Simulation summary

Ti2Mo (P4/mmm, No. 123) by HSE => density of states within about 0.2 eV of the Fermi level 1.169 states/eV per atom
SrRuIrO6 (P312, No. 149) by r²SCAN (remark: doubtful; without LO-TO splitting) => top optical phonon 658 cm-1
BeZnS2 (Pmc21, No. 26) by SG4 (remark: doubtful) => mean electron mass 0.38 m_e
In2PAs (Pmn21) by GGA-PBEsol (remark: without LO-TO splitting) => top optical phonon 316 cm-1
InGa4As5 (R3m, No. 160) by PET-MAD-S 1.6+D3(BJ) (machine-learned potential) => lowest optical phonon at the zone centre (negative if imaginary) 38.06 cm⁻¹, mean lattice thermal conductivity at 300 K 19.76 W/(m K), lattice thermal conductivity across the c axis at 300 K 22.84 W/(m K), lattice thermal conductivity along the c axis at 300 K 13.60 W/(m K), mean lattice thermal conductivity at 300 K with a single isotope of each element 20.02 W/(m K)
B2NP (P-4m2, No. 115), +1.2% equibiaxial strain in (110) by r²SCAN => lattice constant a 2.914 Å, lattice constant c 8.262 Å, density 3.153 g/cm³, mean distance to the nearest neighbour 1.762 Å, shortest distance from B to its first shell of neighbours 1.686 Å, longest distance from B to its first shell of neighbours 1.899 Å
SnSi3 (P-3m1, No. 164), at p = 4.5 GPa by mBJ => calculated band gap 0.36 eV
ZrGeO4 (Cmmm, No. 65), -3% equibiaxial strain in (001) by GAM => lowest optical phonon at the zone centre (negative if imaginary) 117.2 cm⁻¹, mean electronic relative permittivity 4.828, long-wavelength refractive index (mean over directions) 2.197
K2ScInI4Br2 (P-1) by SevenNet-l3i5 (machine-learned potential) => lowest optical phonon at the zone centre (negative if imaginary) 27.81 cm⁻¹
PbSn2ZnS4 (Cm, No. 8) by HSE (remark: without LO-TO splitting) => top optical phonon 321 cm-1
PbMnF6 (R-3m, No. 166) by GGA-PBEsol (remark: without LO-TO splitting) => top optical phonon 605 cm-1
WRu2Ni (P4/mmm) by HSE => density of states within about 0.4 eV of the Fermi level 0.386 states/eV per atom
montroydite (HgO) (Pnma), +1% biaxial strain in the (001) plane by PBEsol+D3(BJ) (remark: doubtful: it relaxed to a cell whose proportions differ from the given one's by over 8%) => energy relative to the unstrained cell 0.870 meV/atom, mean in-plane stress, positive in tension 0.973 GPa
Ta3Mo3Ge2Si (P-62m, No. 189) by r²SCAN => density of states within about 0.2 eV of the Fermi level 0.314 states/eV per atom
La2SbSe (C2/m, No. 12) by r²SCAN => volume 31.8 Å³/atom
AlN (F-43m, No. 216), [001] axis strained uniaxially by +3% by evGW@r²SCAN => calculated smallest direct gap 6.592 eV; vs expt.: AlN (F-43m): smallest direct gap = 5.93 eV (film, spectroscopic ellipsometry)